Calculations on BaIn3Mg (I-4m2) with r²SCAN yield a lattice constant a of 4.835 Å, a lattice constant c of 12.60 Å, a density of 5.706 g/cm³, a mean distance to the nearest neighbour of 3.076 Å, a shortest distance from In to its first shell of neighbours of 2.873 Å and a longest distance from In to its first shell of neighbours of 2.963 Å.

With HSE06, we obtain for Cl3CoFeI (P1) a largest spin moment on one atom of 3.584 μB.

With HSE06, we obtain for AuIr3Y4 (P4/mmm) (at a pressure of 1.5 GPa) a calculated band gap of 0.00 eV.

Experimentally, C18H12F4 (P-1) has a volume of 10.41 Å³/atom (183 K, diffraction). Calculations on C18H12F4 (P-1) with r2SCAN+rVV10 yield a volume of 9.7 Å³ per atom.

Calculations on Al2InPo4Tl (P4/mcc) with HSE06 yield an energy relative to the I422 order of -0.622 meV/atom.

In experiments on unstrained BS (rhombohedral r-BS, R-3m), the bulk modulus is 42.2 GPa (powder, 300 K, synchrotron X-ray diffraction in diamond anvil cell). With rev-vdW-DF2, we obtain for BS (Fmm2) (on the lattice of BSe) a bulk modulus of 21 GPa.

Calculations on Li2GeTe3 (P1) with WC yield a calculated band gap of 0.49 eV.

With HSE06, we obtain for MoO2Pb (P3m1) a density of states within about 0.2 eV of the Fermi level of 0.366 states/eV per atom and a mean Fermi velocity of 6.604 10⁵ m/s.

With vdW-DF-cx, we obtain for HfO6TaY (P-31c) a mean electron mass of 1.09 electron masses.

Calculations on CrHf2N4Ti (Pmm2) (ε_biax = -1.6% in the (100) plane) with LDA yield a density of states within about 0.2 eV of the Fermi level of 0.405 states/eV per atom, a spin polarisation near the Fermi level of 3.53 % and a largest spin moment on one atom of 1.654 μB.

Calculations on Cd5OTe4 (I-4m2) with r2SCAN0 yield a calculated band gap of 2.09 eV.

With AM05, we obtain for HfPt4Sb4Ti2 (Aem2) (remark: doubtful: it includes the strain energy of another functional's geometry) an energy of formation of -0.69 eV per atom.

With r²SCAN, we obtain for CdHg3S4 (R3m) (+1.2% axial strain in the [11-20] direction) a volume of 26.1 Å³ per atom.

When FeRh (Pm-3m) is measured, the Young's modulus is 170 GPa (measured Young's modulus). With PET-OMat-S (machine-learned potential), we obtain for B2 FeRh (Pm-3m) a shear modulus (Hill average) of 49.65 GPa, a Young's modulus (Hill average) of 136.9 GPa, an elastic constant C11 of 207.3 GPa, an elastic constant C12 of 179.7 GPa, an elastic constant C44 of 108.2 GPa and a Poisson's ratio (Hill average) of 0.379.

Calculations on InN4Sc2Y (Cm) with GGA-PBEsol yield a lowest optical phonon at the zone centre (negative if imaginary) of 122.2 cm⁻¹, a mean electronic relative permittivity of 9.652 and a long-wavelength refractive index (mean over directions) of 3.107.

Calculations on As2Si2TaV (P4mm) (ε_biax = +1.2% in the (110) plane) with PET-OMAD-S (machine-learned potential) yield a volume of 15.3 Å³ per atom.